We ran PBE+U on Ra<sub>3</sub>Fe<sub>4</sub>CrO<sub>12</sub> [C2, monoclinic] and found that its largest atom-resolved magnetic moment is 3.54 Bohr magnetons, its saturation magnetisation μ_0M_s is 0.00 T and its magnetic energy difference ΔE = E<sub>other</sub> − E<sub>FM</sub> (lowest-energy other order) is -378 meV per magnetic atom.

We ran r²SCAN+U on CaCoF<sub>5</sub> [C2/c, monoclinic] and found that its largest atom-resolved magnetic moment is 3.11 Bohr magnetons, its saturation magnetisation μ_0M_s is 0.00 T and its magnetic energy difference ΔE = E<sub>other</sub> − E<sub>FM</sub> (lowest-energy other order) is -30 meV per magnetic atom.

As measured, Co3O2(BO3) (Pbam) has an ordered moment of 3.8 μB (for Co, the largest of four cobalt sites, at a low temperature, by neutron diffraction). We ran r²SCAN+U on Co<sub>3</sub>O<sub>2</sub>(BO<sub>3</sub>) ludwigite and found that its largest atom-resolved magnetic moment is 2.57 Bohr magnetons, its saturation magnetisation μ_0M_s is 0.42 T and its magnetic energy difference ΔE = E<sub>other</sub> − E<sub>FM</sub> (lowest-energy other order) is -19 meV per magnetic atom.

When Cs<sub>2</sub>CdVF<sub>6</sub> [Fm-3m, cubic] is calculated with r²SCAN+U (remark: the magnetic order is undecided), the largest atom-resolved magnetic moment is 2.31 Bohr magnetons, the saturation magnetisation μ_0M_s is 0.21 T and the magnetic energy difference ΔE = E<sub>other</sub> − E<sub>FM</sub> (lowest-energy other order) is 0.0 meV per magnetic atom.

We ran r²SCAN+U on Rb2MoTeF5 [P1] and found that its largest atom-resolved magnetic moment is 1.45 Bohr magnetons, its saturation magnetisation μ_0M_s is 0.00 T and its magnetic energy difference ΔE = E<sub>other</sub> − E<sub>FM</sub> (lowest-energy other order) is -3 meV per magnetic atom.

We ran r2SCAN on K<sub>5</sub>Co<sub>8</sub>S<sub>10</sub> [P1, triclinic] and found that its largest atom-resolved magnetic moment is 2.18 Bohr magnetons, its saturation magnetisation μ_0M_s is 0.12 T and its magnetic energy difference ΔE = E<sub>other</sub> − E<sub>FM</sub> (lowest-energy other order) is -86.7 meV per magnetic atom.

When Yb<sub>2</sub>Pt<sub>3</sub> [Cmce, orthorhombic] is calculated with r2SCAN, the largest atom-resolved magnetic moment is 0.31 Bohr magnetons, the saturation magnetisation μ_0M_s is 0.00 T, the spin polarization ratio at the Fermi energy (absolute value) is 0.0 % and the magnetic energy difference ΔE = E<sub>other</sub> − E<sub>FM</sub> (lowest-energy other order) is -1 meV per magnetic atom.

When Sr2PuRuO6 [I4/m] is calculated with r2SCAN, the largest atom-resolved magnetic moment is 3.41 Bohr magnetons and the saturation magnetisation μ_0M_s is 0.00 T.